DFT results

DFT (r2SCAN) run on zircon-type YAsO4 in I41/amd finished: upper limit of the phonon spectrum = 942 cm⁻¹, highest Γ-point LO phonon wavenumber = 936 cm⁻¹, centroid of the phonon DOS = 396 cm⁻¹, ΘD from the first moment of the phonon DOS = 759 K, largest phonon band gap = 260 cm⁻¹, ZPE = 73.6 meV atom⁻¹
DFT (r2SCAN) run on Mg3NF3 in Pm-3m finished: upper limit of the phonon spectrum = 707 cm⁻¹, highest Γ-point LO phonon wavenumber = 707 cm⁻¹, centroid of the phonon DOS = 337 cm⁻¹, ΘD from the first moment of the phonon DOS = 647 K, largest phonon band gap = 21 cm⁻¹, ZPE = 62.7 meV atom⁻¹
DFT (r2SCAN) run on Na2U2SiO8F2 in I41/amd finished: upper limit of the phonon spectrum = 1057 cm⁻¹, centroid of the phonon DOS = 345 cm⁻¹, ΘD from the first moment of the phonon DOS = 661 K, largest phonon band gap = 123 cm⁻¹, ZPE = 64.1 meV atom⁻¹, gravimetric heat capacity at constant volume (298 K) = 0.405 J/g·K
DFT (r2SCAN) run on Ba3ZnTa2O9 in P-3m1 finished: upper limit of the phonon spectrum = 823 cm⁻¹, highest Γ-point LO phonon wavenumber = 813 cm⁻¹, centroid of the phonon DOS = 296 cm⁻¹, ΘD from the first moment of the phonon DOS = 568 K, largest phonon band gap = 62 cm⁻¹, ZPE = 55.1 meV atom⁻¹ [measured: Debye temperature = 339 K (polycrystal, calorimetric, T^3 fit of the heat capacity)]
r2SCAN+U+rVV10 run on CoBr2 in P-3m1 finished: upper limit of the phonon spectrum = 222 cm⁻¹, highest Γ-point LO phonon wavenumber = 216 cm⁻¹, centroid of the phonon DOS = 130 cm⁻¹, ΘD from the first moment of the phonon DOS = 250 K, largest phonon band gap = 7 cm⁻¹, ZPE = 24.3 meV atom⁻¹
DFT (r2SCAN) run on calcium fluorovanadate in P-1 finished: upper limit of the phonon spectrum = 937 cm⁻¹, highest Γ-point LO phonon wavenumber = 937 cm⁻¹, centroid of the phonon DOS = 363 cm⁻¹, ΘD from the first moment of the phonon DOS = 697 K, largest phonon band gap = 339 cm⁻¹, ZPE = 67.6 meV atom⁻¹
r2SCAN+U run on NiGa(BO3)2 in P-1 (remark: may be too low, without LO-TO splitting) finished: upper limit of the phonon spectrum = 1338 cm⁻¹
r2SCAN+rVV10 run on RbCeTe2 in R-3m finished: upper limit of the phonon spectrum = 158 cm⁻¹, highest Γ-point LO phonon wavenumber = 158 cm⁻¹, centroid of the phonon DOS = 88 cm⁻¹, ΘD from the first moment of the phonon DOS = 169 K, largest phonon band gap = 0 cm⁻¹, ZPE = 16.3 meV atom⁻¹